## Cd2ZnSe3 (Cmc2_1), (110) facet, film thickness 8.2 Å
MACE-MPA-0 (machine-learned potential) results
surface energy: 0.24 J/m2

## Ge5Si7 (P2), neutral Li interstitial, 48-atom cell
r2SCAN results
calculated widest gap near the Fermi level: 0.674 eV
calculated gap between filled and empty levels: 0.000 eV

## Rb3AuSn4 (Pmmn)
HSE06 results
calculated smallest direct gap: 1.253 eV

## Co3Ni8 (C2/m), (100) surface, 7.5 Å film
PBEsol results
surface energy: 2.85 J/m2

## γ-Ni, (110) facet, film thickness 4.9 Å
PBEsol results
calculated band gap: 0.00 eV
measured: bulk Ni (Fm-3m): band gap 0 eV (a metal, no gap)

## BaSrSi (F-43m), neutral Sr-site vacancy, 24 atoms per supercell, pure elements as reference
MACE-MPA-0 (machine-learned potential) results
formation energy: 1.66 eV

## CaFeO2Cl (C2/m), Sc substituting for Ca, 1 in 6
HSE06 results
remark: not the ground state
calculated widest gap near the Fermi level: 1.616 eV
net spin moment of the cell: 29 μB
largest spin moment on one atom: 4.176 μB

## Hf2CBi (P6_3/mmc), (11-20) facet, film thickness 8.5 Å
HSE12s results
remark: doubtful: it includes the strain energy of another functional's geometry
surface energy: 1.67 J/m2